{"compound": "monoclinic Cu₂Al", "space_group": "No. 12", "system": "with the lattice vectors of Ag₂Al", "method": "EAM (force field)", "lowest optical phonon frequency at Γ (imaginary shown as negative) [1/cm]": 33.17}
{"compound": "cubic ZrRu₂In", "space_group": "No. 225", "method": "PET-OMat-S (machine-learned potential)", "Voigt–Reuss–Hill shear modulus [GPa]": 72.30, "VRH Young's modulus [GPa]": 189.9, "single-crystal elastic constant C11 [GPa]": 258.1, "single-crystal elastic constant C12 [GPa]": 125.4, "single-crystal elastic constant C44 [GPa]": 76.55, "Poisson's ratio (Voigt–Reuss–Hill average)": 0.313}
{"compound": "tetragonal ordered In₀.₂Al₀.₈N", "space_group": "No. 82", "method": "r²SCAN", "V/N [Å³ per atom]": 11.3}
{"compound": "Cs5H4F", "space_group": "C2/m", "method": "PET-MAD-S 1.6 (machine-learned potential)", "Voigt–Reuss–Hill shear modulus [GPa]": 8.23, "VRH Young's modulus [GPa]": 19.77, "Poisson's ratio (Voigt–Reuss–Hill average)": 0.201, "longitudinal wave speed cL in a polycrystal [km/s]": 2.444, "shear sound speed (polycrystalline) [km/s]": 1.495, "elastic-constant Debye temperature TD [K]": 156.4}
{"compound": "SiGe3", "space_group": "R3m", "system": "-3% biaxial strain in the (0001) plane", "method": "Tersoff (force field)", "lowest optical phonon frequency at Γ (imaginary shown as negative) [1/cm]": 84.07}
{"compound": "Ga2Al4P3As3", "space_group": "P-4m2", "method": "DFT-LDA", "V/N [Å³ per atom]": 21.1}
{"compound": "rhombohedral ordered BaS₀.₅Te₀.₅", "space_group": "No. 160", "method": "r²SCAN", "V/N [Å³ per atom]": 50.8}
{"compound": "Co4N", "space_group": "Pm-3m", "method": "SevenNet-l3i5 (machine-learned potential)", "lowest optical phonon frequency at Γ (imaginary shown as negative) [1/cm]": 90.12}
{"compound": "monoclinic MgPb₂SnS₄", "space_group": "No. 10", "system": "+2.4% strain along the [100] axis, no transverse cell relaxation", "method": "PET-OMat-S (machine-learned potential)", "elastic strain energy [meV/atom]": 3.662, "uniaxial stress σ (positive in tension) [GPa]": 1.971}
{"compound": "hexagonal HfAl₂", "space_group": "No. 191", "method": "r²SCAN", "N(E) within ~0.2 eV of EF [states/eV per atom]": 0.390, "mean Fermi velocity ⟨vF⟩ [10⁵ m/s]": 6.797, "Voigt–Reuss–Hill shear modulus [GPa]": 72.51, "VRH Young's modulus [GPa]": 181.2, "single-crystal elastic constant C11 [GPa]": 206.2, "single-crystal elastic constant C12 [GPa]": 82.46}
{"compound": "BaAgAu2Ga", "space_group": "I-4m2", "method": "HSE12", "V/N [Å³ per atom]": 24.3}
{"compound": "cristobalite-type AlPO4", "space_group": "I-4", "system": "-2% biaxial strain in the (001) plane", "method": "GGA-PBEsol", "V/N [Å³ per atom]": 15.1, "experiment": "unstrained AlPO4 (P3221): volume 12.88 Å³/atom (298 K, diffraction)"}